HSE06 gives tellurium incorporated on the chlorine sublattice (6-fold site) in CsLiCl2 in No. 129 (substitution level 1/16) a calculated widest gap near the Fermi level of 3.763 eV, a calculated gap between filled and empty levels of 0.551 eV, a net spin moment of the cell of 1 μB and a largest spin moment on one atom of 0.584 μB.

LDA predicts that WMoSSe3 in No. 11 has a calculated widest gap near the Fermi level of 0.825 eV and a calculated gap between filled and empty levels of 0.825 eV.

Measurements on ZnO2 (Pa-3) find a band gap of 4.5 eV (nanostructure, optical measurement). HSE06 gives magnesium incorporated on the zinc sublattice in zinc peroxide (ZnO2) in No. 205 (12.5% Mg-doped) a calculated widest gap near the Fermi level of 4.661 eV and a calculated gap between filled and empty levels of 4.661 eV.

RS-DDH predicts that HgAl2SeTe3 in No. 1 has a calculated widest gap near the Fermi level of 2.016 eV and a calculated gap between filled and empty levels of 2.016 eV.

When Ba2BiTaO6 (R-3) is measured, the band gap is 3.2 eV (film, 40 nm, optical absorption). DD-r²SCANH gives rhodium incorporated on the tantalum sublattice in Ba2BiTaO6 in No. 148 (substitution level 1/4) a calculated widest gap near the Fermi level of 0.951 eV, a calculated gap between filled and empty levels of 0.791 eV, a net spin moment of the cell of 2 μB and a largest spin moment on one atom of 1.213 μB.

HSE06 gives Ga6PAs4Sb in No. 25 a calculated widest gap near the Fermi level of 1.157 eV and a calculated gap between filled and empty levels of 1.157 eV.

GW (G0W0 from r²SCAN) predicts that Mg6Nb4O15F in No. 8 (remark: doubtful) has a calculated widest gap near the Fermi level of 3.140 eV.

HSE06 gives La3MoO6 in R-3 (remark: not the ground state) a calculated widest gap near the Fermi level of 2.540 eV, a calculated gap between filled and empty levels of 2.540 eV and a largest spin moment on one atom of 2.050 μB.